Calculations on In substituting for Ge in W3Mo2Ge2Si8 (C2/m) (1 in 6) with r2SCAN+SOC (remark: doubtful: it includes the strain energy of another functional's geometry) yield a substitution energy E_sub of 1.5 eV.

Calculations on the (110) surface of HfTiSi4 (Pmma) (7.6 Å film) with PBEsol yield a vacuum work function of 4.2 eV.

With r2SCAN+rVV10, we obtain for neutral Cu at an interstitial site in CrAlF6 (No. 148) (32-atom cell) a total spin moment m_s of the cell of 13 Bohr magnetons and a maximum local spin moment of 2.782 Bohr magnetons.

With LDA, we obtain for RaMn2O3 (No. 12) a computed widest band gap in the vicinity of the Fermi level of 0.517 eV and a computed energy of the lowest unoccupied state relative to the highest occupied state of 0.517 eV.

With HISS, we obtain for a neutral Ir antisite on the Ta site in Ta2IrAl3 (No. 194) (36-atom cell) a DOS within ~0.4 eV of E_F of 0.362 states/eV per atom.

As measured, bulk ZnSe (phase not stated) has a band gap of 2.8 eV (77 K). With HSE03, we obtain for the (100) face of ZnSe (No. 59) (4.0 Å film) a computed band-gap energy of 3.3 eV.

In the lab, undoped CuGeO3 (orthorhombic chain germanate, Pmma) shows a band gap of 3.5 eV (optical absorption). Calculations on N substituting for O (3-fold site) in orthorhombic CuGeO3 (1 in 18) with r2SCAN+rVV10 (remark: not the ground state) yield a computed widest band gap in the vicinity of the Fermi level of 0.670 eV and a computed energy of the lowest unoccupied state relative to the highest occupied state of 0.670 eV.

With r2SCAN+SOC, we obtain for Hf2VN3 (P-3m1) (remark: doubtful) a DOS within ~0.2 eV of E_F of 0.476 states/eV per atom.

With r²SCAN, we obtain for Cr substituting for Mn (7-fold site) in MnSe (No. 25) (1 in 12) a total spin moment m_s of the cell of 1 Bohr magnetons and a maximum local spin moment of 4.374 Bohr magnetons.

Calculations on a neutral Co monovacancy in MgLa2CoC (No. 123) (30-atom cell) with PBEsol+DMFT yield a maximum long-time d-shell magnetic moment in the paramagnetic phase of 0.240 Bohr magnetons and a largest instantaneous d-electron local moment of 1.511 Bohr magnetons.

Calculations on Ta substituting for Sc in ScAlGe (No. 129) (1 in 8) with PET-OMAD-S (machine-learned potential) yield a substitution energy E_sub of 1.1 eV.

Calculations on As substituting for Al (site 1 of 2) in D022 TiAl3 (1 in 27) with r²SCAN yield an a of 3.811 Å, a cell length c of 8.612 Å, an average nearest-neighbor distance at the 12-coordinate dopant site of 2.820 Å and a per-atom volume change ΔV/V_0 of -0.105 %.

Calculations on a neutral Nb antisite on the Al site in NbCo9Al2 (No. 123) (48-atom cell, from the pure elements) with MACE-MPA-0 (machine-learned potential) yield a ΔE_f of 0.2 eV.

Calculations on Ga substituting for Zn in ZnSn2 (I4/mcm) (1 in 8) with PBEsol yield a substitution energy E_sub of 0.0 eV.

With r2SCAN-L, we obtain for a neutral Cu monovacancy in CaCu2Zn3 (No. 191) (36-atom cell) a DOS within ~0.4 eV of E_F of 0.449 states/eV per atom.

With LDA, we obtain for As substituting for Si (site 2 of 2) in Pt4Ni2GeSi2 (No. 6) (1 in 8) (remark: doubtful: it includes the strain energy of another functional's geometry) a substitution energy E_sub of 2.0 eV.

With r2SCAN+rVV10, we obtain for a substitutional Mo dopant (site 3 of 3) in open-framework Si (Si24) (1 in 36) a total spin moment m_s of the cell of 2 Bohr magnetons and a maximum local spin moment of 1.401 Bohr magnetons.

Calculations on Pt substituting for Pd (11-fold site) in Pd7SnGe2 (No. 69) (1 in 21) with LDA yield a DOS within ~0.4 eV of E_F of 0.336 states/eV per atom.

With vdW-DF2, we obtain for the (11-20) face of CuZnOS (No. 156) (6.6 Å film) a vacuum work function of 6.0 eV.

Calculations on the (11-20) face of hexagonal perovskite CsVCl3 (10.8 Å film) with HISS (remark: not the ground state) yield an electron affinity (EA) of 1.8 eV.

With r²SCAN, we obtain for Ga4Al2N3P3 (No. 146) a V/N of 15 Å³/atom.

With r²SCAN, we obtain for Li substituting for Na in CsNa2As (Pmmn) (1 in 16) a substitution energy E_sub of -0.2 eV.

Calculations on MgCdGa7 (Imm2) with SevenNet-l3i5 (machine-learned potential) (remark: doubtful: it relaxed to a cell whose proportions differ from the given one's by over 8%) yield a formation energy per atom of 0.0 eV per atom.

With PBEsol, we obtain for BaPdNiGa (No. 160) an elastic modulus C13 of 30.28 GPa, an elastic modulus C33 of 91.45 GPa, an elastic modulus C44 of 12.57 GPa, a Poisson's ratio from the Hill-averaged bulk and shear moduli of 0.332, a longitudinal wave velocity of the polycrystalline aggregate of 3.585 km s⁻¹ and a shear sound speed (polycrystalline) of 1.798 km s⁻¹.